We ran PET-OMat-S (machine-learned potential) on ordered Ta1.5Nb0.5O5 (Pmm2, #25) (+3% uniaxial strain along [001]) and found that its energy relative to the unstrained cell is 8.377 meV/atom and its uniaxial stress, positive in tension is 6.474 GPa.
We ran SevenNet-l3i5 (machine-learned potential) on La2TiInO6 (R-3) and found that its lowest optical phonon at the zone centre (negative if imaginary) is -40.40 cm⁻¹.
We ran GW (G₀W₀@LDA) on YSeH (P-6m2, #187) (+1.5% biaxial strain in the (0001) plane) and found that its calculated smallest direct gap is 2.833 eV.
When a sheet of MoWS4 (+1.5% biaxial strain in its plane) is calculated with DFT-PBEsol (remark: without LO-TO splitting), the highest zone-center phonon is 453 cm-1.
When ScNa2Te2F (Cmmm, #65) is calculated with HSE03, the calculated smallest direct gap is 1.189 eV.
We ran DFT-PBE on PbLi8O6 (R-3, #148) (-1.6% uniaxial strain along [0001]) (remark: doubtful) and found that its hole mass (harmonic mean over directions) is 2.277 m_e.
When ordered Si0.5Ge0.5 (P63/mmc, #194) is calculated with DFT (LDA), the bulk modulus is 84 GPa.
When In5Ga2P4As3 (R3m) (+3% biaxial strain in the (11-20) plane) is calculated with PET-OMat-S (machine-learned potential), the energy relative to the unstrained cell is 16.63 meV/atom and the mean in-plane stress, positive in tension is 3.245 GPa.
We ran DFT-PBEsol on ordered Cd3P1.5As0.5 (R-3m, #166) and found that its volume is 23.8 Å³/atom.
We ran WC on 3C-SiC (F-43m, #216) and found that its volume is 10.5 Å³/atom. Measurements on it find a volume of 10.35 Å³/atom (diffraction).
When Pd6Ge2Si (P-6, #174) is calculated with PET-OMAD-S (machine-learned potential), the formation energy is -0.64 eV/atom.
When Nb4Co7Cu (P2/m) is calculated with DFT-PBEsol, the density of states within about 0.4 eV of the Fermi level is 1.452 states/eV per atom.